{"formula": "SrZnAs2", "sg": "P21/m", "xc": "r2SCAN+rVV10", "volume [Å³/atom]": 23}
{"formula": "W2FeNiB2", "sg": "Pmn21", "xc": "r2SCAN", "volume [Å³/atom]": 10}
{"formula": "L10 VPt", "xc": "r2SCAN", "volume [Å³/atom]": 14, "lab value": "volume = 14.08 Å³/atom (diffraction)"}
{"formula": "Sr2Ge4TeO12", "sg": "P4/nbm", "xc": "r2SCAN", "volume [Å³/atom]": 14}
{"formula": "Ti14Nb5O4N17", "sg": "P3m1", "xc": "r2SCAN", "volume [Å³/atom]": 10}
{"formula": "CuHgBeAlTe4", "sg": "P2221", "xc": "r2SCAN+rVV10", "volume [Å³/atom]": 27}
{"formula": "Ca10AgO2(PO4)6", "sg": "P-3", "xc": "r2SCAN", "volume [Å³/atom]": 12}
{"formula": "TlBO2", "sg": "R-3c", "xc": "r2SCAN", "volume [Å³/atom]": 16, "lab value": "TlBO2 (P41): volume = 15.91 Å³/atom (diffraction)"}
{"formula": "Y4Th3RuGe2Si10", "sg": "Pm", "xc": "r2SCAN", "volume [Å³/atom]": 20}
{"formula": "MgZn2-type ScTc2", "xc": "r2SCAN", "volume [Å³/atom]": 17}
{"formula": "RbGaF3", "sg": "Fm-3m", "xc": "r2SCAN", "volume [Å³/atom]": 17}
{"formula": "Ba2TiO4", "sg": "Pnma", "xc": "r2SCANh", "volume [Å³/atom]": 15, "lab value": "Ba2TiO4 (P21/c): volume = 17.65 Å³/atom (diffraction)"}